Formula	Symmetry	Theory	Result	experiment
Ca$_{2}$P$_{2}$Se$_{6}$	P2$_{1}$/c, no. 14	r²SCAN	ε$_{inf}$ 6.13; ionic contribution to the dielectric constant 5.13; refraction index 2.48; linear birefringence 0.059; normal-incidence reflectivity from ε$_{∞}$ 0.180; clamped-ion polarisability 38.1 Å³ per formula unit	-
YBiO$_{2}$S	P3m1, no. 156	HSE06	ε$_{inf}$ 6.25; refraction index 2.50; linear birefringence 0.012; normal-incidence reflectivity from ε$_{∞}$ 0.184; clamped-ion polarisability 13.3 Å³ per formula unit	-
Gd$_{7}$LuO$_{12}$	I2$_{1}$2$_{1}$2$_{1}$, no. 24	HSE06	ε$_{inf}$ 3.73; refraction index 1.93; linear birefringence 0.001; normal-incidence reflectivity from ε$_{∞}$ 0.101; clamped-ion polarisability 35.3 Å³ per formula unit	-
spinel Zr$_{3}$N$_{4}$	-	r²SCAN	ε$_{inf}$ 8.93; ionic contribution to the dielectric constant 79.3; refraction index 2.99; linear birefringence 0.000; normal-incidence reflectivity from ε$_{∞}$ 0.249; clamped-ion polarisability 16.5 Å³ per formula unit	Zr3N4 (phase not stated): refractive index = 3.2
Ag$_{3}$VO$_{4}$	I$\bar{4}$2m, no. 121	HSE06	ε$_{inf}$ 4.36; refraction index 2.09; linear birefringence 0.010; normal-incidence reflectivity from ε$_{∞}$ 0.124; clamped-ion polarisability 15.3 Å³ per formula unit	-
SrGe$_{2}$P$_{2}$	P4$_{2}$mc, no. 105	r²SCAN	ε$_{inf}$ 10.5; ionic contribution to the dielectric constant 8.98; refraction index 3.24; linear birefringence 0.194; normal-incidence reflectivity from ε$_{∞}$ 0.279; clamped-ion polarisability 21.4 Å³ per formula unit	-
NaPrO2	I41/amd	r²SCAN	ε$_{inf}$ 3.68; ionic contribution to the dielectric constant 14.4; refraction index 1.92; linear birefringence 0.014; normal-incidence reflectivity from ε$_{∞}$ 0.099; clamped-ion polarisability 7.17 Å³ per formula unit	-
BaGa$_{2}$Te$_{2}$S$_{2}$	Cccm, no. 66	r2SCAN and r2SCAN+rVV10	ε$_{inf}$ 5.97; ionic contribution to the dielectric constant 4.62; refraction index 2.44; linear birefringence 0.501; normal-incidence reflectivity from ε$_{∞}$ 0.176; clamped-ion polarisability 32.2 Å³ per formula unit	-
RhV3O9	C2/c	HSE06	ε$_{inf}$ 4.80; refraction index 2.19; linear birefringence 0.023; normal-incidence reflectivity from ε$_{∞}$ 0.139; clamped-ion polarisability 26.2 Å³ per formula unit	-
Ba3SnS4	Pmm2	HSE06	ε$_{inf}$ 5.78; refraction index 2.40; linear birefringence 0.200; normal-incidence reflectivity from ε$_{∞}$ 0.170; clamped-ion polarisability 36.1 Å³ per formula unit	-
KAgNpS$_{3}$	Cmcm, no. 63	r2SCAN and HSE06	ε$_{inf}$ 5.41; ionic contribution to the dielectric constant 6.56; refraction index 2.33; linear birefringence 0.542; normal-incidence reflectivity from ε$_{∞}$ 0.159; clamped-ion polarisability 21.5 Å³ per formula unit	-
SrTiTeO$_{6}$	P$\bar{3}$1c, no. 163	HSE06	ε$_{inf}$ 3.53; refraction index 1.88; linear birefringence 0.270; normal-incidence reflectivity from ε$_{∞}$ 0.093; clamped-ion polarisability 13.7 Å³ per formula unit	-
defect chalcopyrite CdGa2S4	I-4	HSE06	ε$_{inf}$ 5.13; refraction index 2.27; linear birefringence 0.008; normal-incidence reflectivity from ε$_{∞}$ 0.150; clamped-ion polarisability 22.1 Å³ per formula unit	electronic permittivity = 6.2 (along c, 300 K), refractive index = 2.3 (in the basal plane)
defect chalcopyrite ZnGa2S4	I-4	HSE06	ε$_{inf}$ 5.26; refraction index 2.29; linear birefringence 0.022; normal-incidence reflectivity from ε$_{∞}$ 0.154; clamped-ion polarisability 20.5 Å³ per formula unit	-
Sr$_{2}$ScAsO$_{6}$	Fm$\bar{3}$m, no. 225	HSE06	ε$_{inf}$ 3.83; refraction index 1.96; linear birefringence 0.000; normal-incidence reflectivity from ε$_{∞}$ 0.105; clamped-ion polarisability 13.8 Å³ per formula unit	-
Rb2ZnCl4	Pnma	HSE06	ε$_{inf}$ 2.51; refraction index 1.59; linear birefringence 0.022; normal-incidence reflectivity from ε$_{∞}$ 0.051; clamped-ion polarisability 16.4 Å³ per formula unit	-